Computed values

We ran r²SCAN+rVV10 on WReS$_{4}$ (space group P$\bar{6}$m2, no. 187) and found that its near-Fermi-level density of states (DOS, window half-width ≈ 0.2 eV) is 0.572 states/eV per atom.
We ran PBE+U on InFeO$_{2}$ (space group Fddd, no. 70) and found that its atomic volume is 12.8 Å³ per atom.
We ran WC on Ga$_{6}$P$_{5}$As (space group C222, no. 21) and found that its atomic volume is 21.0 Å³ per atom.
We ran PBE+D3 on rutile MgF$_{2}$ (-3.6% biaxial strain in the (001) plane) and found that its elastic strain energy is 16.84 meV atom⁻¹ and its mean biaxial stress (tension positive) is -6.918 GPa.
When HfZrNb2N4 (space group Pmmm) (+0.75% biaxial strain in the (100) plane) is calculated with DFT-PBEsol, the computed band gap is 0.00 eV.
We ran PBE+U on CaCr$_{2}$Nb$_{2}$O$_{9}$ (space group Aea2, no. 41) and found that its formation enthalpy is -2.77 eV per atom.
We ran DFT-PBEsol on In$_{2}$PSb (space group P3m1, no. 156) (+1% biaxial strain in the (11-20) plane) (remark: doubtful: the k-mesh, or the interpolation on it, may be too coarse) and found that its near-Fermi-level density of states (DOS, window half-width ≈ 0.2 eV) is 0.062 states/eV per atom.
We ran DFT-PBEsol on stishovite (SiO2) (space group P42/mnm) (at 3 GPa) and found that its atomic volume is 7.9 Å³ per atom. Measurements on SiO2 (P42/mnm) at ambient pressure find a volume of 7.77 Å³/atom (diffraction).
We ran DFT-r2SCAN on MgZnSn$_{2}$O$_{6}$ (space group R3, no. 146) and found that its electron band mass is 0.27 m_e.
We ran GW (G₀W₀@PBEsol) on SnSiO$_{3}$ (space group Amm2, no. 38) and found that its computed band gap is 2.26 eV.
When Li2MnO2F (space group Cc) (+2% biaxial strain in the (001) plane) is calculated with DFT-PBEsol, the atomic volume is 9.0 Å³ per atom.
When Sb2TaOsO8 (space group I-4) is calculated with revPBE, the near-Fermi-level density of states (DOS, window half-width ≈ 0.4 eV) is 0.243 states/eV per atom, the electron spin polarization in an energy window around E$_{F}$ is -20.51 % and the maximum local spin moment is 0.341 μB.
When MoPtS$_{4}$ (space group P$\bar{3}$m1, no. 164) is calculated with DFT (LDA), the computed band gap is 0.00 eV.
When B$_{2}$NP (space group Cm, no. 8) is calculated with GFN1-xTB (tight binding), the electron band mass is 2.53 m_e.
We ran DFT-PBEsol on NbW2Mo2 (space group Fmmm) and found that its cell parameter a is 3.161 Å, its b-axis lattice constant is 4.475 Å, its unit-cell edge length c is 22.43 Å, its density is 13.65 g/cm³, its average nearest-neighbor distance is 2.713 Å and its minimum first-shell coordination distance d$_{min}$ of Nb is 2.740 Å.
When WMoC$_{2}$ (space group Pmm2, no. 25) (+0.8% uniaxial strain along [010]) is calculated with DFT-r2SCAN, the atomic volume is 10.5 Å³ per atom.
We ran PET-MAD-S 1.6 (machine-learned potential) on fluorite-type BaBr$_{2}$ and found that its bulk modulus B$_{0}$ is 25 GPa. As measured, BaBr2 (Pnma) has a bulk modulus of 38.6 GPa.
We ran MACE-MPA-0 (machine-learned potential) on O3-type NaCrS2 (space group R-3m) (-1% biaxial strain in the (0001) plane) and found that its elastic strain energy is 1.900 meV atom⁻¹ and its mean biaxial stress (tension positive) is -1.680 GPa.
We ran DFT (LDA) on rock salt CrN (space group Fm$\bar{3}$m, no. 225) (remark: not the ground state) and found that its near-Fermi-level density of states (DOS, window half-width ≈ 0.2 eV) is 0.844 states/eV per atom, its average band velocity magnitude at E$_{F}$ is 3.443 10⁵ m/s, its electron spin polarization in an energy window around E$_{F}$ is 16.11 %, its modulus of rigidity (Hill average) is 122.0 GPa, its polycrystalline Young's modulus (Hill) is 327.5 GPa and its C$_{12}$ is 195.2 GPa. Measurements on it find a Young's modulus of 400 GPa (B1-NaCl).
We ran DFT-HSE06 on a sheet of ReNbS2Te2 and found that its computed band gap is 1.31 eV.
When BaAgAs (space group P6$_{3}$/mmc, no. 194) is calculated with MACE-MPA-0 (machine-learned potential), the formation enthalpy is -0.80 eV per atom.
When Ga$_{3}$AlAs$_{4}$ (space group P$\bar{4}$m2, no. 115) (+2% biaxial strain in the (001) plane) is calculated with DFT-PBE, the elastic strain energy is 6.018 meV atom⁻¹ and the mean biaxial stress (tension positive) is 1.986 GPa.
When CdSnF$_{6}$ (space group R$\bar{3}$, no. 148) is calculated with revPBE, the electron band mass is 0.55 m_e.
When cubic BaTiO$_{3}$ (at 4 GPa) is calculated with DFT-r2SCAN (remark: without LO-TO splitting), the highest phonon wavenumber at q = 0 (without LO–TO splitting) is 483 cm-1. In the lab, BaTiO3 (tetragonal perovskite, P4mm) at ambient pressure shows a highest zone-centre phonon of 520 cm⁻¹ (powder, 300 K, Raman spectroscopy).